Calculated properties

compound  symmetry  system  theory  remark  formation energy [eV per atom]  experimental value
Ge<sub>2</sub>H<sub>4</sub>O<sub>2</sub>SSe  Pc  -  MS-PBEl  doubtful: it includes the strain energy of another functional's geometry  -0.23  -
Mo<sub>4</sub>Ag  I4/m  -  LDA  doubtful: it includes the strain energy of another functional's geometry  0.36  -
D019 Ni<sub>3</sub>In  -  magnetic ordering: ferromagnetic  OFR2  -  -0.09  Ni3In (P63/mmc): formation enthalpy = -46.93 kJ/mol (298.15 K, experimental value quoted from Schmid)
Ti<sub>2</sub>Cr<sub>2</sub>C<sub>3</sub>N  R-3m  -  r2SCAN+rVV10  -  -0.69  -